Formula & Symmetry & Functional & Remark & Calculated band gap [eV] & experimental value \\
\hline
VTiLa2N5 & No. 36 & HSE06 & - & 1.6 & - \\
Zn2Ba4Si21 & No. 40 & HSE06 & - & 0.0 & - \\
Au3LiNa2 & No. 194 & HSE06 & - & 0.0 & - \\
Ruddlesden–Popper K3Cd2F7 & I4/mmm & HSE06 & - & 5.6 & - \\
cubic K2TeBr6 & - & HSE06 & - & 2.4 & K2TeBr6 (P21/c): optical gap = 2.17 eV (optical) \\
BaB2F8 & No. 166 & r2SCAN & - & 9.6 & - \\
C6H14ClNO3Zn & No. 2 & HSE06 & - & 6.5 & - \\
BaSm2PtO5 & P4/mbm & GW (G₀W₀@r2SCAN) & 4f levels left out & 4.2 & - \\
CePmO2Te & I4mm & HSE06 & 4f levels left out & 2.4 & - \\
α-MnSO4 & - & HSE06 & - & 6.0 & - \\
Ba3LaRhO6 & R-3c & HSE06 & - & 3.5 & - \\
RuSe2 & P21/m & HSE06 & - & 0.4 & RuSe2 (Pa-3): optical gap = 1.0 eV (298 K) \\
Li3VP2O8 & No. 2 & HSE06 & - & 3.4 & - \\
In2TcTh6 & No. 189 & r2SCAN & - & 0.0 & - \\
C12H8N2O4S & No. 15 & HSE06 & - & 2.6 & - \\
Au3Cu2Pd7 & No. 69 & r2SCAN & - & 0.0 & - \\